Calculated properties

formula	symmetry	case	theory	result	observed
Al$_{3}$B$_{2}$P$_{3}$Sb$_{2}$	R3m, rhombohedral	-	MACE-MPA-0 (machine-learned potential)	lowest ω$_{opt}$(Γ) (< 0 if imaginary) 50.99 1/cm	-
LiAlTe$_{2}$O$_{8}$	C2/m, monoclinic	on the lattice of LiAlSe2O8	r²SCAN+D3(BJ)	lowest ω$_{opt}$(Γ) (< 0 if imaginary) 116.2 1/cm; mean electronic dielectric constant ε$_{∞}$ 3.617; long-wavelength index of refraction (isotropic average) 1.902	-
Li$_{7}$TaO$_{6}$	R3, rhombohedral	+1.2% biaxial strain in the (0001) plane	r²SCAN	lowest ω$_{opt}$(Γ) (< 0 if imaginary) 179.2 1/cm; mean electronic dielectric constant ε$_{∞}$ 3.229; long-wavelength index of refraction (isotropic average) 1.797; birefringence (n$_{e}$ − n$_{o}$) 0.028	-
Sn$_{5}$Ge$_{2}$Si$_{3}$	R3m, rhombohedral	at 1 GPa	r²SCAN	lowest ω$_{opt}$(Γ) (< 0 if imaginary) 30.44 1/cm	-
KLi5Bi2	P3m1	-	PET-OMat-S+D3(BJ) (machine-learned potential)	lowest ω$_{opt}$(Γ) (< 0 if imaginary) 36.21 1/cm	-
AcBr2I	Cmcm	+3% uniaxial strain along [010]	GGA-PBEsol	lowest ω$_{opt}$(Γ) (< 0 if imaginary) 40.15 1/cm; mean electronic dielectric constant ε$_{∞}$ 4.837; long-wavelength index of refraction (isotropic average) 2.199	-
PdTl2F6	Fm-3m	-2.25% uniaxial strain along [110], other dimensions held	r²SCAN	lowest ω$_{opt}$(Γ) (< 0 if imaginary) 46.17 1/cm; mean electronic dielectric constant ε$_{∞}$ 3.039; long-wavelength index of refraction (isotropic average) 1.743	-
GdTeSe$_{2}$O	P4/nmm, tetragonal	-	r²SCAN	lowest ω$_{opt}$(Γ) (< 0 if imaginary) 37.50 1/cm	-
moganite (silicon dioxide)	C2/c, monoclinic	+3% biaxial strain in the (100) plane	r²SCAN	lowest ω$_{opt}$(Γ) (< 0 if imaginary) 49.71 1/cm; mean electronic dielectric constant ε$_{∞}$ 2.299; long-wavelength index of refraction (isotropic average) 1.516	unstrained SiO2 (phase not stated): electronic permittivity 2.3 (square of refractive index); unstrained SiO2 (quartz): refractive index 1.544 (white light)
beta-silicon nitride	-	+3.38% shear strain between [0001] and [1-100]	GGA-PBEsol	lowest ω$_{opt}$(Γ) (< 0 if imaginary) 174.2 1/cm; mean electronic dielectric constant ε$_{∞}$ 4.324; long-wavelength index of refraction (isotropic average) 2.079	unstrained Si3N4 (P63/m): electronic permittivity 4; unstrained Si3N4 (β, P63/m): refractive index 2.05 (at 589 nm, in the basal plane)
NiAs-type MgTe	P63/mmc	+1.5% biaxial strain in the (0001) plane	AM05	lowest ω$_{opt}$(Γ) (< 0 if imaginary) 92.12 1/cm; mean electronic dielectric constant ε$_{∞}$ 9.072; long-wavelength index of refraction (isotropic average) 3.012; birefringence (n$_{e}$ − n$_{o}$) 0.014	-
Pb$_{4}$CdS$_{5}$	R$\bar{3}$m, rhombohedral	-	PET-MAD-S 1.6 (machine-learned potential)	lowest ω$_{opt}$(Γ) (< 0 if imaginary) 31.63 1/cm	-
Zr4S7Te	R3m	on the lattice of Sn4S7Te	HSE	lowest ω$_{opt}$(Γ) (< 0 if imaginary) 56.96 1/cm	-
Mg$_{2}$Ga$_{3}$AlO$_{8}$	R3m, rhombohedral	-1.5% biaxial strain in the (0001) plane	GGA-PBEsol	lowest ω$_{opt}$(Γ) (< 0 if imaginary) 119.2 1/cm; κ$_{l}$,avg (300 K) 19.09 W/mK; lattice thermal conductivity perpendicular to the c axis at 300 K 19.22 W/mK; c-axis phonon thermal conductivity κ$_{ph}$ at T = 300 K 18.82 W/mK; direction-averaged lattice contribution to the thermal conductivity at 300 K with every element isotopically pure 19.26 W/mK	-
2H-gold	-	-	PET-OMat-S (machine-learned potential)	lowest ω$_{opt}$(Γ) (< 0 if imaginary) 36.64 1/cm	-
OsRuSb4	P2/m	-	PET-MAD-S 1.6 (machine-learned potential)	lowest ω$_{opt}$(Γ) (< 0 if imaginary) 94.94 1/cm	-